TiWTaC3 (P3m1) | PBEsol | lattice constant a: 3.085 Å | lattice constant c: 7.549 Å | density: 11.97 g/cm³ | mean distance to the nearest neighbour: 2.173 Å | shortest distance from Ta to its first shell of neighbours: 2.194 Å | longest distance from Ta to its first shell of neighbours: 2.208 Å
wurtzite magnesium telluride, +0.8% [0001] uniaxial strain | PBE | lattice constant a: 4.597 Å | lattice constant c: 7.561 Å | density: 3.646 g/cm³ | mean distance to the nearest neighbour: 2.819 Å | shortest distance from Te to its first shell of neighbours: 2.819 Å | longest distance from Te to its first shell of neighbours: 2.831 Å [expt.: unstrained MgTe (P63mc): a = 4.54, c = 7.395 Å; unstrained MgTe (wurtzite, P63mc): density 3.85 g/cm³]
BaGa2H2 (P-3m1) | r2SCAN | lattice constant a: 4.514 Å | lattice constant c: 4.958 Å | density: 5.293 g/cm³ [expt.: a = 4.529, c = 4.899 Å (diffraction)]
MgGeTi2O6 (R3) | PBEsol | lattice constant a: 5.146 Å | lattice constant c: 14.22 Å | density: 4.409 g/cm³ | mean distance to the nearest neighbour: 1.933 Å | shortest distance from O to its first shell of neighbours: 1.868 Å | longest distance from O to its first shell of neighbours: 2.305 Å
CoNi3Si4 (R3) | PBEsol | lattice constant a: 6.292 Å | lattice constant c: 7.650 Å | density: 6.598 g/cm³ | mean distance to the nearest neighbour: 2.330 Å | shortest distance from Ni to its first shell of neighbours: 2.340 Å | longest distance from Ni to its first shell of neighbours: 2.749 Å
AlAsO4 (I-4) | PBEsol | lattice constant a: 5.122 Å | lattice constant c: 7.566 Å | density: 2.776 g/cm³ | mean distance to the nearest neighbour: 1.706 Å | shortest distance from O to its first shell of neighbours: 1.696 Å | longest distance from O to its first shell of neighbours: 1.756 Å [expt.: AlAsO4 (alarsite, P3121): density 3.32 g/cm³]
PbSn4SeTe4 (I4/mmm), +2% equibiaxial strain in (001) | PBEsol | lattice constant a: 4.507 Å | lattice constant c: 31.22 Å | density: 6.657 g/cm³ | mean distance to the nearest neighbour: 3.091 Å | shortest distance from Se to its first shell of neighbours: 2.993 Å | longest distance from Se to its first shell of neighbours: 3.187 Å
Zr2N2O (P21/m), -1.5% biaxial strain in the (001) plane | PBE | lattice constant a: 4.257 Å | lattice constant b: 3.425 Å | lattice constant c: 8.847 Å | density: 5.915 g/cm³ | mean distance to the nearest neighbour: 2.076 Å | shortest distance from Zr to its first shell of neighbours: 2.007 Å